Computed values

* KCNSe (space group Pbcm): r²SCAN crystal density 2.647 g/cm^3, mean nearest-neighbor separation 1.778 angstrom, a 6.895 angstrom, length of lattice vector b 6.822 angstrom, length of lattice vector c 7.688 angstrom, mean first-shell distance ⟨R⟩ for the Se site 1.784 angstrom [observed: KCNSe (P21/c): density = 2.347 g/cm³]
* iron diantimonide (FeSb$_2$) (space group Pnnm): PBEsol crystal density 8.590 g/cm^3, mean nearest-neighbor separation 2.526 angstrom, a 5.775 angstrom, length of lattice vector b 6.429 angstrom, length of lattice vector c 3.118 angstrom, average Sb-site bond length (4 nearest neighbors) 2.631 angstrom [observed: density = 8.27 g/cm³ (marcasite, from X-ray cell), a = 5.833, b = 6.538, c = 3.197 Å (diffraction, on the paper's own axes)]
* CsCl-type AuLi (space group Pm-3m): PBE crystal density 10.90 g/cm^3, mean nearest-neighbor separation 2.722 angstrom, a 3.143 angstrom, average Li-site bond length (8 nearest neighbors) 2.722 angstrom
* Cs$_6$CdZnCl$_{10}$ (space group I$\bar{4}$2m): PBEsol crystal density 3.604 g/cm^3, mean nearest-neighbor separation 2.829 angstrom, a 9.120 angstrom, length of lattice vector c 14.73 angstrom, average Cd-site bond length (4 nearest neighbors) 2.442 angstrom
* face-centered cubic iridium: PBE crystal density 22.11 g/cm^3, mean nearest-neighbor separation 2.733 angstrom, a 3.865 angstrom, average Ir-site bond length (12 nearest neighbors) 2.733 angstrom [observed: density = 22.4 g/cm³ (fcc, 293 K), a = 3.839 Å (293 K)]
* NaFeBr$_4$ (space group P4/mmm): r²SCAN crystal density 3.161 g/cm^3, mean nearest-neighbor separation 2.743 angstrom, a 5.011 angstrom, length of lattice vector c 8.335 angstrom, average Na-site bond length (8 nearest neighbors) 3.909 angstrom
* ZrSSe (space group P3m1): rVV10 crystal density 4.561 g/cm^3, mean nearest-neighbor separation 2.632 angstrom, a 3.761 angstrom, length of lattice vector c 6.010 angstrom, average Zr-site bond length (6 nearest neighbors) 2.657 angstrom
* indium metal (In) (space group Pm$\bar{3}$m): PBEsol crystal density 6.977 g/cm^3, mean nearest-neighbor separation 3.012 angstrom, a 3.012 angstrom, average In-site bond length (6 nearest neighbors) 3.012 angstrom [observed: In (face-centred tetragonal, I4/mmm): density = 7.31 g/cm³ (293 K)]
* Cu2In2Bi (space group P3m1): PBE crystal density 8.510 g/cm^3, mean nearest-neighbor separation 2.774 angstrom, a 4.517 angstrom, length of lattice vector c 12.49 angstrom, mean first-shell distance ⟨R⟩ for the Cu site 2.901 angstrom
* ScGaN$_2$ (space group P4/mmm): PBE crystal density 5.472 g/cm^3, mean nearest-neighbor separation 2.207 angstrom, a 3.121 angstrom, length of lattice vector c 4.446 angstrom, average Ga-site bond length (6 nearest neighbors) 2.212 angstrom
* B20 RuGe (space group P2$_1$3), (001) biaxial strain, ε = -1.5%: PBEsol crystal density 10.38 g/cm^3, mean nearest-neighbor separation 2.443 angstrom, min. Ge–1NN distance 2.443 angstrom, longest Ge bond length in the first coordination shell 3.018 angstrom, strain perpendicular to the (001) plane 1.841 %
* HfSn$_2$GeO$_8$ (space group Pm): PBEsol crystal density 6.537 g/cm^3, mean nearest-neighbor separation 1.984 angstrom, a 3.913 angstrom, length of lattice vector b 3.914 angstrom, length of lattice vector c 10.23 angstrom, lattice parameter β (conventional cell) 90.11 degrees
* Ga$_5$P$_4$Sb (space group I$\bar{4}$): PBEsol crystal density 4.588 g/cm^3, mean nearest-neighbor separation 2.381 angstrom, a 8.790 angstrom, length of lattice vector c 5.568 angstrom, average Ga-site bond length (4 nearest neighbors) 2.413 angstrom
* La$_2$ScLuO$_6$ (space group P4/mmm): PBE crystal density 6.885 g/cm^3, mean nearest-neighbor separation 2.225 angstrom, a 4.158 angstrom, length of lattice vector c 8.282 angstrom, average Lu-site bond length (6 nearest neighbors) 2.094 angstrom
* Ge5SnN8 (space group Pm): PBE crystal density 5.263 g/cm^3, mean nearest-neighbor separation 1.866 angstrom, a 8.192 angstrom, length of lattice vector b 3.168 angstrom, length of lattice vector c 8.278 angstrom, lattice parameter β (conventional cell) 119.3 degrees
* LaPd$_5$ (space group P6/mmm): PBEsol crystal density 10.36 g/cm^3, mean nearest-neighbor separation 2.731 angstrom, a 5.299 angstrom, length of lattice vector c 4.425 angstrom, average La-site bond length (18 nearest neighbors) 3.321 angstrom [observed: a = 5.3, c = 4.431 Å (diffraction)]
* VTaSe$_4$ (space group Cmmm): PBE crystal density 6.631 g/cm^3, mean nearest-neighbor separation 2.516 angstrom, a 8.666 angstrom, length of lattice vector b 8.861 angstrom, length of lattice vector c 3.573 angstrom, average V-site bond length (6 nearest neighbors) 2.520 angstrom
* GeSn$_3$C$_4$ (space group Pmm2): r2SCAN+rVV10 crystal density 6.337 g/cm^3, mean nearest-neighbor separation 2.008 angstrom, a 2.683 angstrom, length of lattice vector b 2.985 angstrom, length of lattice vector c 15.60 angstrom, mean first-shell distance ⟨R⟩ for the Sn site 2.849 angstrom
* ZrMnSi (space group Pnma), spins alternating (010) planes: PBEsol crystal density 6.360 g/cm^3, mean nearest-neighbor separation 2.499 angstrom
* cubic boron monoarsenide: PBE crystal density 5.096 g/cm^3, mean nearest-neighbor separation 2.086 angstrom, a 4.816 angstrom, average B-site bond length (4 nearest neighbors) 2.086 angstrom [observed: density = 5.22 g/cm³ (zincblende, 300 K), a = 4.777 Å (cubic, 298 K)]
* tetragonal palladium(II) sulfide: PBEsol crystal density 6.822 g/cm^3, mean nearest-neighbor separation 2.315 angstrom, a 6.403 angstrom, length of lattice vector c 6.577 angstrom, average S-site bond length (4 nearest neighbors) 2.325 angstrom [observed: density = 6.6 g/cm³ (tetragonal, 298.15 K), a = 6.443, c = 6.623 Å (tetragonal)]
* HfZn$_2$Al (space group P4/mmm): PBEsol crystal density 8.799 g/cm^3, mean nearest-neighbor separation 2.815 angstrom, a 3.980 angstrom, length of lattice vector c 4.005 angstrom, average Al-site bond length (12 nearest neighbors) 2.820 angstrom
* BaSrReSnO$_6$ (space group P3m1): PBE crystal density 4.943 g/cm^3, mean nearest-neighbor separation 2.110 angstrom, a 5.861 angstrom, length of lattice vector c 7.066 angstrom, average Re-site bond length (6 nearest neighbors) 1.960 angstrom
* BAlAsSb (space group Pmm2): PBEsol crystal density 4.723 g/cm^3, mean nearest-neighbor separation 2.286 angstrom, a 3.781 angstrom, length of lattice vector b 3.846 angstrom, length of lattice vector c 5.669 angstrom, average B-site bond length (4 nearest neighbors) 2.254 angstrom